Simulation summary

| formula | space group | system | functional | remark | result | experimental value |
|---|---|---|---|---|---|---|
| BiF16KO4Ta4 | Pnn2, orthorhombic | - | r²SCANh | - | theoretical band gap 5.9 eV | - |
| MgInGaTe2Se2 | R3m | - | r²SCAN+rVV10 | - | net magnetization 0.0 μB per atom | - |
| La2NiSe2S2 | I4/mmm | - | PBEsol | - | bulk modulus 85 GPa | - |
| Be2N3V | Cmc21, orthorhombic | - | r2SCAN | - | ρ_calc 3.55 g/cm³; energy relative to the most stable decomposition products 44 meV atom⁻¹; energy of cohesion 5.53 eV atom⁻¹ | - |
| La4Tl3 | I4/mmm, tetragonal | - | r2SCAN | - | width of the hyperbolic energy window 0.00 eV; C* value in CIELAB colour space 5; color coordinate L* 82; color coordinate a* 1; b* value 5; minimum principal-axis plasma energy ħω_p,min 1.91 eV | - |
| Bi2Cs3O12V3 | C2/c, monoclinic | - | r2SCAN | - | modulus of rigidity (G) 23 GPa; modulus of elasticity in tension 57 GPa | - |
| GeO6Si2 | P32, trigonal | - | r²SCAN, of the electrons alone, at long wavelengths | - | birefringence 0.013; refractive index 1.597 | - |
| As2BaCe | Fd-3m, cubic | - | r2SCAN | - | ρ_calc 5.70 g/cm³; energy relative to the most stable decomposition products 37 meV atom⁻¹; energy of cohesion 4.43 eV atom⁻¹ | - |
| Cs2F6LiSc | Fm-3m, cubic | - | r2SCAN | - | ρ_calc 4.44 g/cm³; energy relative to the most stable decomposition products 36 meV atom⁻¹; energy of cohesion 4.77 eV atom⁻¹ | - |
| CsP2Zn2 | I4/mmm, tetragonal | (1 1 4) surface | r2SCAN | - | surface energy per unit area 0.3 J/m2 | - |
| Ir5Li3NiZn | Cm, monoclinic | - | PBEsol | - | formation energy per atom -0.1 eV atom⁻¹ | - |
| AgO6TeV | Cc, monoclinic | temperature: 300 | HSE06 | - | lattice thermal conductivity along the most conductive direction at 300 K from the Boltzmann transport equation with HSE06 1.47 W/mK; isotropic average of κl at 300 K in the absence of isotopic disorder (HSE06 Boltzmann transport calculation) 1.37 W/mK; proportion of heat-carrying phonon scattering due to 4-phonon interactions at 300 K (Peierls-Boltzmann equation, HSE06 hybrid functional) 14.3 %; Λ at κ_cum/κL = 0.5 (HSE06 phonon BTE, 300 K) 2.1 nm; κph(300 K) along a from HSE06 Boltzmann transport calculations 1.22 W/mK; lattice thermal conductivity κb at 300 K from HSE06 BTE calculations 1.41 W/mK | - |
| O11V4Zn | C2/m, monoclinic | - | r2SCAN | - | formation energy per atom -2.4 eV atom⁻¹ | - |
| Al2B2MoW | Amm2, orthorhombic | - | r2SCAN | - | mean atomic volume 12 Å3/atom | - |
| delafossite silver indium oxide | R-3m, rhombohedral | - | r2SCAN | without LO-TO splitting | top zone-centre optical mode 612 cm-1 | highest zone-centre phonon = 614 cm⁻¹ (3-layer polytype, powder, Raman) |
| defect chalcopyrite CdGa2Te4 | I-4 | - | r²SCAN+rVV10 | - | theoretical band gap 1.6 eV | - |
| Ca2Ge2Li2Se2SrTe4 | R-3m, rhombohedral | - | r²SCAN+rVV10 | - | formation energy per atom -1.2 eV atom⁻¹ | - |
| RhSn | P6/mmm, hexagonal | - | PBEsol | - | modulus of rigidity (G) 79 GPa; modulus of elasticity in tension 202 GPa | - |
| BaOs2Si2 | I4/mmm, tetragonal | - | Meep, on r²SCAN | - | contrast for dense lines and spaces on the mask 97.5 %; mask-induced best-focus difference between two pitches 6.0 nm | - |
| SrTa4O11 | P6322 | - | r2SCAN | - | mean atomic volume 13 Å3/atom | volume = 13.05 Å³/atom (295 K, diffraction) |
| Rb5Li8Mg6H8F17 | Amm2 | - | the Bethe-Salpeter equation (on r²SCAN's bands) | - | lowest singlet exciton binding energy from the Bethe–Salpeter equation 1.134 eV; energy of the lowest singlet exciton relative to the lowest triplet 1386.7 meV; f_osc (first bright exciton, optimal polarization) 18.0 per nm³; total oscillator strength f_tot of the first bright exciton 5.99 per nm³; energy spacing from the lowest singlet exciton (S1) to the first nondark one 0.000 meV; energy separation from S1 to the first bright excitonic state 0.000 meV | - |
| As6KNaSi3Sn | C2/c, monoclinic | temperature: 300 | Boltzmann equation in r²SCAN | - | κl,avg (300 K, phonon BTE, r2SCAN) 0.66 W/mK; lowest directional κL at 300 K (r2SCAN, phonon BTE) 0.37 W/mK; ratio of maximum to minimum directional lattice thermal conductivity at 300 K from the Boltzmann transport equation with the r2SCAN functional 2.21; mean phonon Γ/ω (r2SCAN, 300 K) 3.6 %; proportion of the phonon thermal conductivity due to interband tunnelling at 300 K in r2SCAN 36 % | - |
| GeLi | I41/amd, tetragonal | (1 1 4) surface | r2SCAN | - | surface energy per unit area 0.6 J/m2 | - |
| Tc2OsC | P-6m2 | - | time-dependent r²SCAN | - | main peak position of the TDDFT energy-loss function 29.8 eV | - |
| Ba2O5Y2 | C2/m, monoclinic | - | r2SCAN | - | mean atomic volume 17 Å3/atom | - |
| N3TaTi2 | P63/mmc, hexagonal | - | r2SCAN | - | average interband ε2 from 800 to 2500 nm 53.0; spectrally averaged (700–1350 nm) volume-normalised absorption of a small nanosphere in water 4.1 μm² per μm³; spectrally averaged (400–700 nm) volume-normalised absorption of a small nanosphere in water 30.7 μm² per μm³ | - |
| delafossite silver aluminate | R-3m, rhombohedral | - | HSE06 with spin-orbit coupling where it matters, averaged at 300 K, over all directions | - | average effective mass of holes with the HSE06 hybrid functional 1.25 m_e | - |
| Cr4GeO18Ti5 | P-1, triclinic | - | r²SCAN+U | - | formation energy per atom -2.8 eV atom⁻¹ | - |
| AlAs3CdSi | P21, monoclinic | - | r2SCAN | - | modulus of rigidity (G) 37 GPa; modulus of elasticity in tension 94 GPa | - |
| LuNi7O12 | Im-3, cubic | - | r2SCAN | - | ρ_calc 7.12 g/cm³; energy of cohesion 4.92 eV atom⁻¹; density of states at the Fermi level 0.19 per eV per atom | - |
| NaO32ScTi15 | Pm, monoclinic | (0 0 1) surface | r2SCAN | - | surface energy per unit area 0.7 J/m2 | - |
| CrGeAsO6 | P42nm | - | r²SCAN+U | - | net magnetization 0.0 μB per atom | - |